Q: What does PBEsol+SOC give for Sn [Fm-3m]?
A: The atomic volume is 26.5 Å3/atom.
Measurements on Sn (I41/amd) find a volume of 27.05 Å³/atom (diffraction).

Task: estimate the r²SCAN result for SiO2 [P6_322] (-0.75% isotropic strain within the (11-20) plane).
Answer: atomic volume 15.5 Å3/atom
Measurements on unstrained SiO2 (P3221) find a volume of 12.58 Å³/atom (298 K, diffraction).

Q: What does RPBE+D4 give for luzonite Ga0.75Al0.25As (+2.4% isotropic strain within the (001) plane)?
A: The atomic volume is 22.8 Å3/atom.

Task: estimate the r2SCAN+rVV10 result for TiTaO4 [R-3m].
Answer: atomic volume 9.9 Å3/atom

Task: estimate the GGA-PBE result for AgCrSe2 [R3m] (+1% biaxial strain in the (0001) plane).
Answer: atomic volume 21.7 Å3/atom
In experiments on unstrained AgCrSe2 (R3m), the volume is 20.74 Å³/atom (300 K, diffraction).

Task: estimate the PET-OMat-S+D3(BJ) (machine-learned potential) result for HfSSe [R3m] (ε_[1-100] = -1.2%, uniaxial).
Answer: atomic volume 22.5 Å3/atom

Q: What does GFN1-xTB (tight binding) give for WMoSe4 [Pmma] (-2% biaxial strain in the (100) plane)?
A: The atomic volume is 18.7 Å3/atom.

Q: What does r²SCAN give for Cd2BiCl [R-3m]?
A: The atomic volume is 28.1 Å3/atom.

Task: estimate the MACE-MPA-0 (machine-learned potential) result for Zn2PbGeO6 [R3].
Answer: atomic volume 11.4 Å3/atom

Q: What does GGA-PBEsol give for In2GaAlO6 [P-6m2] (+0.5% isotropic strain within the (0001) plane)?
A: The atomic volume is 11.5 Å3/atom.

Task: estimate the CHGNet 0.3.0 (machine-learned potential) result for CuPt-ordered InAs0.5Sb0.5.
Answer: atomic volume 32.7 Å3/atom

Q: What does PET-OMat-S (machine-learned potential) give for Ni2BiBr [P-4m2]?
A: The atomic volume is 22.0 Å3/atom.

Task: estimate the PBE+U result for LiVNbO4 [P4_322].
Answer: atomic volume 11.8 Å3/atom

Q: What does PET-MAD-S 1.6 (machine-learned potential) give for SnPb4C3Ge2 [P3m1]?
A: The atomic volume is 22.5 Å3/atom.

Task: estimate the SevenNet-l3i5 (machine-learned potential) result for HfSnO2Se2 [Cmmm] (pressure: 16 GPa).
Answer: atomic volume 16.4 Å3/atom

Q: What does PET-OMat-S (machine-learned potential) give for FeCo6 [R-3m] (+1.5% isotropic strain within the (0001) plane)?
A: The atomic volume is 11.2 Å3/atom.

Q: What does PET-MAD-S 1.6 (machine-learned potential) give for NbP [P-6m2]?
A: The atomic volume is 16.0 Å3/atom.

Q: What does SevenNet-0 (machine-learned potential) give for Cd2GeSiO6 [R3]?
A: The atomic volume is 11.3 Å3/atom.

Task: estimate the GGA-PBEsol result for La2CrFeO6 [R-3] (remark: doubtful).
Answer: atomic volume 10.9 Å3/atom

Q: What does GGA-PBEsol give for ordered Sc0.5Al0.5N [I4_1/amd] (-0.8% isotropic strain within the (001) plane)?
A: The atomic volume is 9.8 Å3/atom.

Q: What does MACE-MPA-0 (machine-learned potential) give for Ga3AlN2As2 [Cmm2] (-0.5% isotropic strain within the (001) plane) (remark: doubtful: it relaxed to a cell whose proportions differ from the given one's by over 8%)?
A: The atomic volume is 16.5 Å3/atom.

Task: estimate the PBE+D3(BJ) result for ordered Zn0.5Cd0.5Te [R3m].
Answer: atomic volume 32.4 Å3/atom

Task: estimate the PBEsol+SOC result for PbBi2Te4 [I-4m2] (pressure: 3 GPa).
Answer: atomic volume 32.9 Å3/atom

Q: What does GGA-PBE give for rock-salt HfC [Fm-3m]?
A: The atomic volume is 12.6 Å3/atom.

Task: estimate the LDA result for rock-salt ZnO.
Answer: atomic volume 9.2 Å3/atom
In experiments on ZnO (P63mc), the volume is 11.90 Å³/atom (293 K, diffraction).

Q: What does GGA-PBEsol give for SrC2N2S2 [C2/c]?
A: The atomic volume is 18.5 Å3/atom.
When SrC2N2S2 (C2/c) is measured, the volume is 19.12 Å³/atom (diffraction).

Q: What does GGA-PBEsol give for Pd2MnPt3Ni2 [Cmmm]?
A: The atomic volume is 13.6 Å3/atom.

Task: estimate the RPBE result for Sr4CuCoN4 [C2/m].
Answer: atomic volume 19.2 Å3/atom

Task: estimate the GGA-PBEsol result for NiCu [P-6m2] (remark: doubtful).
Answer: atomic volume 10.8 Å3/atom

Task: estimate the LDA result for ordered In0.5Ga0.5As [Pmm2].
Answer: atomic volume 24.9 Å3/atom

Q: What does PET-OMAD-S+D3(BJ) (machine-learned potential) give for wurtzite ZnSe [P63mc]?
A: The atomic volume is 21.7 Å3/atom.
Experimentally, it has a volume of 22.39 Å³/atom (diffraction).

Q: What does optB88-vdW give for WMo2ReSe8 [Pmm2] (+2% isotropic strain within the (010) plane)?
A: The atomic volume is 21.9 Å3/atom.